Simulation summary

| Compound | Symmetry | Case | Theory | Remark | Result | measured |
|---|---|---|---|---|---|---|
| tetragonal SiS2 | No. 122 | - | PET-OMat-S (machine-learned potential) | - | average lattice thermal conductivity at 300 K 11.86 W/(m K); κph(300 K) perpendicular to the c axis 11.12 W/(m K); κL,c(300 K) 13.36 W/(m K); κl,avg (300 K, no isotope scattering) 12.03 W/(m K) | - |
| GaBPSb | No. 156 | +1% biaxial strain in the (0001) plane | PET-OMAD-S (machine-learned potential) | - | average lattice thermal conductivity at 300 K 53.76 W/(m K); κph(300 K) perpendicular to the c axis 59.93 W/(m K); κL,c(300 K) 41.42 W/(m K); κl,avg (300 K, no isotope scattering) 56.38 W/(m K) | - |
| ScCuS2 | No. 156 | -0.8% uniaxial strain along [0001] | PET-OMat-S+D3(BJ) (machine-learned potential) | - | average lattice thermal conductivity at 300 K 5.221 W/(m K); κph(300 K) perpendicular to the c axis 5.863 W/(m K); κL,c(300 K) 3.936 W/(m K); κl,avg (300 K, no isotope scattering) 5.249 W/(m K) | - |
| MgZn2O3 | No. 139 | - | PET-OMat-S (machine-learned potential) | - | average lattice thermal conductivity at 300 K 8.452 W/(m K); κph(300 K) perpendicular to the c axis 8.915 W/(m K); κl,avg (300 K, no isotope scattering) 8.539 W/(m K) | - |
| 2H-YCuO2 | No. 194 | - | PET-OMAD-S (machine-learned potential) | - | average lattice thermal conductivity at 300 K 18.85 W/(m K); κph(300 K) perpendicular to the c axis 15.95 W/(m K); κL,c(300 K) 24.66 W/(m K); κl,avg (300 K, no isotope scattering) 19.05 W/(m K) | - |
| Al3BN4 | P63mc | - | PET-OMat-S (machine-learned potential) | - | average lattice thermal conductivity at 300 K 74.34 W/(m K); κph(300 K) perpendicular to the c axis 70.83 W/(m K); κL,c(300 K) 81.36 W/(m K); κl,avg (300 K, no isotope scattering) 74.80 W/(m K) | - |
| B3 AlP | - | - | PET-OMat-S (machine-learned potential) | - | average lattice thermal conductivity at 300 K 90.33 W/(m K); κl,avg (300 K, no isotope scattering) 90.33 W/(m K) | thermal conductivity = 0.9 W/(cm K) (300 K) |
| wurtzite MgS | - | - | PET-OMAD-S (machine-learned potential) | - | average lattice thermal conductivity at 300 K 26.54 W/(m K); κph(300 K) perpendicular to the c axis 25.87 W/(m K); κL,c(300 K) 27.87 W/(m K); κl,avg (300 K, no isotope scattering) 27.60 W/(m K) | - |
| PbAs2O6 | No. 162 | - | PBEsol | doubtful | average lattice thermal conductivity at 300 K 7.662 W/(m K); κph(300 K) perpendicular to the c axis 9.798 W/(m K); κL,c(300 K) 3.388 W/(m K); κl,avg (300 K, no isotope scattering) 7.677 W/(m K) | - |
| CdAs2O6 | No. 162 | +1.5% uniaxial strain along [0001] | PET-OMAD-S (machine-learned potential) | - | average lattice thermal conductivity at 300 K 8.697 W/(m K); κph(300 K) perpendicular to the c axis 10.79 W/(m K); κL,c(300 K) 4.523 W/(m K); κl,avg (300 K, no isotope scattering) 8.796 W/(m K) | - |
| SiC | No. 156 | -2% uniaxial strain along [1-100] | PET-OMAD-S (machine-learned potential) | - | average lattice thermal conductivity at 300 K 319.0 W/(m K); κph(300 K) perpendicular to the c axis 370.0 W/(m K); κL,c(300 K) 217.1 W/(m K); κl,avg (300 K, no isotope scattering) 359.7 W/(m K) | unstrained SiC (4H, P63mc): thermal conductivity = 345 W/(m K) (single crystal, along c, 300 K, semi-insulating); unstrained SiC (hexagonal (listed as wurtzite), P63mc): thermal conductivity = 4.9 W/(cm K); unstrained SiC (hexagonal α, P63mc): thermal conductivity = 490 W/(m K) (single crystal, in the basal plane, 298 K) |
| BeTe | No. 216 | - | PET-OMAD-S (machine-learned potential) | - | average lattice thermal conductivity at 300 K 88.47 W/(m K); κl,avg (300 K, no isotope scattering) 170.8 W/(m K) | - |
| zinc-blende ZnSe | F-43m | - | PBEsol | - | average lattice thermal conductivity at 300 K 19.51 W/(m K); κl,avg (300 K, no isotope scattering) 20.53 W/(m K) | thermal conductivity = 19 W/(m K) (300 K) |
| rock-salt PbTe | - | - | PBEsol | - | average lattice thermal conductivity at 300 K 2.635 W/(m K); κl,avg (300 K, no isotope scattering) 2.648 W/(m K) | thermal conductivity = 2.4 W/(m K) (298 K, lattice part) |
| InAlN2 | Pmc21 | - | PET-OMat-S (machine-learned potential) | - | average lattice thermal conductivity at 300 K 61.87 W/(m K); κl,avg (300 K, no isotope scattering) 62.23 W/(m K) | - |
| InP | - | - | PET-MAD-S 1.6 (machine-learned potential) | - | average lattice thermal conductivity at 300 K 71.31 W/(m K); κl,avg (300 K, no isotope scattering) 72.00 W/(m K) | thermal conductivity = 68 W/(m K) (300 K, handbook value) |
| calcite CaCO3 | - | - | PET-OMat-S (machine-learned potential) | - | average lattice thermal conductivity at 300 K 4.319 W/(m K); κph(300 K) perpendicular to the c axis 4.330 W/(m K); κL,c(300 K) 4.298 W/(m K); κl,avg (300 K, no isotope scattering) 4.345 W/(m K) | thermal conductivity = 4.64 W/(m K) (calcite), thermal conductivity = 4.6 W/(m K) (calcite, single crystal, in the basal plane, 273 K), thermal conductivity = 5.526 W/(m K) (calcite, along c, 298 K) |
| MgZn2S3 | P3m1 | - | PET-OMAD-S (machine-learned potential) | - | average lattice thermal conductivity at 300 K 16.85 W/(m K); κph(300 K) perpendicular to the c axis 18.45 W/(m K); κL,c(300 K) 13.65 W/(m K); κl,avg (300 K, no isotope scattering) 17.55 W/(m K) | - |
| ordered AlAs0.5P0.5 | No. 115 | 1 + 1 superlattice | PBEsol | - | average lattice thermal conductivity at 300 K 50.76 W/(m K); κph(300 K) perpendicular to the c axis 53.78 W/(m K); κL,c(300 K) 44.72 W/(m K); κl,avg (300 K, no isotope scattering) 50.76 W/(m K) | - |
| CdCl2 | No. 166 | - | PET-MAD-S 1.6+D3(BJ) (machine-learned potential) | - | average lattice thermal conductivity at 300 K 2.641 W/(m K); κph(300 K) perpendicular to the c axis 3.425 W/(m K); κL,c(300 K) 1.075 W/(m K); κl,avg (300 K, no isotope scattering) 2.663 W/(m K) | - |
| AlAs | - | at 2 GPa | PET-OMat-S (machine-learned potential) | - | average lattice thermal conductivity at 300 K 75.15 W/(m K); κl,avg (300 K, no isotope scattering) 75.15 W/(m K) | AlAs (F-43m) at ambient pressure: thermal conductivity = 91 W/(m K) (300 K, handbook value) |
| Al3P2Sb | No. 156 | - | PET-OMat-S (machine-learned potential) | - | average lattice thermal conductivity at 300 K 24.14 W/(m K); κph(300 K) perpendicular to the c axis 29.48 W/(m K); κL,c(300 K) 13.46 W/(m K); κl,avg (300 K, no isotope scattering) 24.36 W/(m K) | - |
| low quartz (SiO2) | - | -1% biaxial strain in the (0001) plane | PET-OMat-S (machine-learned potential) | - | average lattice thermal conductivity at 300 K 6.510 W/(m K); κph(300 K) perpendicular to the c axis 4.924 W/(m K); κL,c(300 K) 9.680 W/(m K); κl,avg (300 K, no isotope scattering) 6.525 W/(m K) | unstrained SiO2 (low quartz, P3121): thermal conductivity = 10.4 W/(m K) (single crystal, along c, 298 K); unstrained SiO2 (quartz, P3121): thermal conductivity = 9 W/(m K), thermal conductivity = 0.0621 W/(cm K) (single crystal, in the basal plane, 300 K, recommended values, high purity) |
| In2AlN3 | No. 119 | +3.6% uniaxial strain along [001] | PET-OMat-S (machine-learned potential) | - | average lattice thermal conductivity at 300 K 61.84 W/(m K); κph(300 K) perpendicular to the c axis 70.94 W/(m K); κl,avg (300 K, no isotope scattering) 62.32 W/(m K) | - |
| zinc-blende ZnS | - | - | PBEsol | - | average lattice thermal conductivity at 300 K 40.26 W/(m K); κl,avg (300 K, no isotope scattering) 46.56 W/(m K) | thermal conductivity = 27 W/(m K) (cubic, 300 K) |
| GaP | - | - | PET-OMAD-S+D3(BJ) (machine-learned potential) | - | average lattice thermal conductivity at 300 K 99.83 W/(m K); κl,avg (300 K, no isotope scattering) 112.4 W/(m K) | thermal conductivity = 110 W/(m K) (zincblende, 298 K) |
| Li2O | No. 225 | +2.4% biaxial strain in the (111) plane | PET-OMat-S (machine-learned potential) | - | average lattice thermal conductivity at 300 K 13.89 W/(m K); κph(300 K) perpendicular to the c axis 12.72 W/(m K); κL,c(300 K) 16.23 W/(m K); κl,avg (300 K, no isotope scattering) 14.20 W/(m K) | - |
| calcite-type AlBO3 | No. 167 | - | PET-MAD-S 1.6 (machine-learned potential) | - | average lattice thermal conductivity at 300 K 40.73 W/(m K); κph(300 K) perpendicular to the c axis 41.26 W/(m K); κL,c(300 K) 39.69 W/(m K); κl,avg (300 K, no isotope scattering) 41.27 W/(m K) | - |
| wurtzite ZnTe | P63mc | +0.8% uniaxial strain along [0001] | PET-OMAD-S+D3(BJ) (machine-learned potential) | - | average lattice thermal conductivity at 300 K 17.72 W/(m K); κph(300 K) perpendicular to the c axis 16.95 W/(m K); κL,c(300 K) 19.25 W/(m K); κl,avg (300 K, no isotope scattering) 18.54 W/(m K) | unstrained ZnTe (F-43m): thermal conductivity = 0.18 W/(cm K) (300 K, lattice part); unstrained ZnTe (cubic, F-43m): thermal conductivity = 0.18 W/(cm K) (300 K) |
| MgAl2O4 spinel | No. 227 | - | PBEsol | - | average lattice thermal conductivity at 300 K 34.38 W/(m K); κl,avg (300 K, no isotope scattering) 34.80 W/(m K) | thermal conductivity = 19 W/(m K) (295 K) |
| cubic SrF2 | No. 225 | at 20 GPa | PET-OMAD-S (machine-learned potential) | - | average lattice thermal conductivity at 300 K 35.62 W/(m K); κl,avg (300 K, no isotope scattering) 35.87 W/(m K) | SrF2 (Fm-3m) at ambient pressure: thermal conductivity = 8.07 W/(m K) (single crystal, 300 K) |
| MgCd2S3 | No. 119 | - | PET-OMat-S (machine-learned potential) | - | average lattice thermal conductivity at 300 K 9.695 W/(m K); κph(300 K) perpendicular to the c axis 10.58 W/(m K); κl,avg (300 K, no isotope scattering) 9.964 W/(m K) | - |